LDA run on GeSi5 [P3m1, trigonal], uniaxially strained by +1% along [0001] finished: calculated energy band gap = 0.42 eV
GGA-PBE run on Dion–Jacobson layered perovskite CsLaNb2O7, uniaxially strained by +1% along [100] finished: electron band mass = 0.52 mₑ
MACE-MPA-0 (machine-learned potential) run on InBN2 [Amm2, orthorhombic] (remark: doubtful: it includes the strain energy of another functional's geometry) finished: formation energy = 0.07 eV per atom
SevenNet-l3i5 (machine-learned potential) run on Au [I4/mmm] finished: single-crystal elastic constant C11 = 111.5 GPa, single-crystal elastic constant C12 = 120.3 GPa, single-crystal elastic constant C13 = 121.7 GPa, single-crystal elastic constant C33 = 217.9 GPa, single-crystal elastic constant C44 = 22.11 GPa
GGA-PBEsol run on ZrSi2N4 [R3m, rhombohedral], at the lattice parameters of GeSi2N4 (remark: without LO-TO splitting) finished: highest optical phonon frequency at Γ = 1098 1/cm
r²SCAN run on InBGaAl2N5 [R3m, rhombohedral] finished: formation energy = -0.73 eV per atom
MACE-MPA-0 (machine-learned potential) run on WMoN2 [Pmm2, orthorhombic], uniaxially strained by -3.6% along [001] finished: atomic volume = 9.7 Å³ per atom
HSEsol run on Sc2GaAlO6 [R3, rhombohedral], +3% biaxial strain in (0001), no Poisson relaxation finished: calculated energy band gap = 5.96 eV
GGA-PBEsol run on Zr2HfSe6 [I4/mmm], at 6 GPa finished: atomic volume = 21.6 Å³ per atom
GGA-PBEsol run on Hf2ZrSnO8 [P1, triclinic], uniaxially strained by +2.4% along [001] finished: lattice constant a = 5.054 Å, lattice constant b = 5.106 Å, cell length c = 5.493 Å, density = 8.211 g/cm3, average distance from each atom to its closest neighbor = 2.039 Å, minimum distance from Zr to its nearest neighbors = 2.039 Å
MACE-MPA-0 (machine-learned potential) run on FeCo2B [Pnma, orthorhombic] finished: formation energy = -0.22 eV per atom
r²SCAN run on dipotassium hexafluorostannate (K2SnF6) [Fm-3m, cubic] finished: density = 3.486 g/cm3, average distance from each atom to its closest neighbor = 2.196 Å, lattice constant a = 8.398 Å, average nearest-neighbor distance at the 6-coordinate Sn site = 1.975 Å
r²SCAN run on Si5C4Ge [Imm2] finished: calculated energy band gap = 0.00 eV
GGA-PBEsol run on HfSiO4 [Pmmm], at 5 GPa finished: electron band mass = 0.59 mₑ
GGA-PBE run on NbCoPb [F-43m, cubic], +1.5% isotropic strain within the (110) plane finished: elastic strain energy = 4.978 meV/atom, avg. in-plane stress (+ = tension) = 2.838 GPa
PET-OMAD-S (machine-learned potential) run on t-hafnium(IV) oxide finished: atomic volume = 10.9 Å³ per atom; vs expt.: HfO2 (P21/c): volume 11.53 Å³/atom (diffraction)